RbSTeY (R3m), at the lattice parameters of CsYSTe by PET-MAD-S 1.6 (machine-learned potential) (remark: without LO-TO splitting) => ω_max(Γ) 234 cm^-1
In3Pd2 (P-3m1), ε_[11-20] = +2%, uniaxial by r2SCAN meta-GGA (remark: doubtful: the k-mesh, or the interpolation on it, may be too coarse; without LO-TO splitting) => ω_max(Γ) 178 cm^-1
Mg3Ni2Rh (P4/mmm) by MACE-MPA-0 (machine-learned potential) (remark: without LO-TO splitting) => ω_max(Γ) 284 cm^-1
Mg2Pd2Zn (Immm) by PET-OMat-S (machine-learned potential) (remark: without LO-TO splitting) => ω_max(Γ) 286 cm^-1
C4Si3Ti (R3m) by PET-MAD-S 1.6 (machine-learned potential) (remark: without LO-TO splitting) => ω_max(Γ) 880 cm^-1
Be3N2 (P63/mmc), -1.2% biaxial strain in the (0001) plane by HSE06 hybrid DFT (remark: without LO-TO splitting) => ω_max(Γ) 1128 cm^-1
Au2SiTe4Zn (I-4), at the lattice parameters of Ag2ZnSiTe4 by r2SCAN meta-GGA (remark: without LO-TO splitting) => ω_max(Γ) 313 cm^-1
Co7Ti (Fm-3m), at the lattice parameters of TiRh7 by DFT (PBEsol) (remark: doubtful; without LO-TO splitting) => ω_max(Γ) 171 cm^-1
AgAuIr2Sn8 (I4/mmm), [001], [100] shear strain component = +6.75% by MACE-MPA-0 (machine-learned potential) (remark: without LO-TO splitting) => ω_max(Γ) 147 cm^-1
In2Rh2Sn (P-3m1), (0001)-plane biaxial strain: -3% by HSE06 hybrid DFT (remark: without LO-TO splitting) => ω_max(Γ) 226 cm^-1
AsAuTe (Cm) by optB88-vdW (remark: without LO-TO splitting) => ω_max(Γ) 201 cm^-1
skippenite (Bi2Se2Te) (R-3m), (0001)-plane biaxial strain: -0.75% by rVV10 (remark: without LO-TO splitting) => ω_max(Γ) 161 cm^-1 [experimental value: unstrained Bi2Se2Te (rhombohedral tetradymite-type, R-3m): highest zone-centre phonon 159 cm⁻¹ (300 K, polarised micro-Raman)]